Simulation summary

When WC-type MoP is calculated with SevenNet-l3i5 (machine-learned potential), the volume is 14.6 Å³ per atom. Experiment gives it a volume of 14.35 Å³/atom (diffraction).
When AlNTi2 MAX phase (-0.8% biaxial strain in the (0001) plane) is calculated with SevenNet-0 (machine-learned potential), the volume is 13.2 Å³ per atom.
We ran DFT (PBEsol) on Pd4SiGe3 (P21/m) and found that its volume is 15.5 Å³ per atom.
When FGdO (#70) is calculated with PBE+U, the volume is 15.6 Å³ per atom.
When Cl2Ti (#225) is calculated with SevenNet-l3i5 (machine-learned potential), the volume is 21.0 Å³ per atom.
We ran r2SCAN meta-GGA on Cd2SeTe (#156) and found that its volume is 32.0 Å³ per atom.
When half-Heusler BiCoHf (#216) is calculated with MACE-MPA-0 (machine-learned potential), the volume is 19.9 Å³ per atom.
We ran DFT (PBE) on AlN3ScY (#156) (+2.4% uniaxial strain along [1-100]) and found that its volume is 11.8 Å³ per atom.
We ran DFT (PBEsol) on AsW (#186) and found that its volume is 16.9 Å³ per atom.
We ran MACE-MPA-0 (machine-learned potential) on MnCuCd2 (P4/mmm) (+1.2% biaxial strain in the (001) plane) and found that its volume is 17.3 Å³ per atom.
We ran DFT (PBEsol) on GdFeO3-type BaS3Zr and found that its volume is 23.5 Å³ per atom.
We ran PET-OMAD-S (machine-learned potential) on GeO6Si2 (#21) (-0.8% biaxial strain in the (001) plane) and found that its volume is 14.6 Å³ per atom.
When AlFeLa2O6 (#225) (at 5 GPa) is calculated with SevenNet-0 (machine-learned potential), the volume is 11.4 Å³ per atom.
When CdGa4MgO8 (#216) (+2% biaxial strain in the (001) plane) is calculated with DFT (PBEsol), the volume is 11.1 Å³ per atom.
We ran PET-OMat-S (machine-learned potential) on GeSi11 (P-4m2) and found that its volume is 20.7 Å³ per atom.
We ran MACE-MPA-0+D3(BJ) (machine-learned potential) on InAlO3 (C2/m) (+3% uniaxial strain along [001]) and found that its volume is 12.1 Å³ per atom.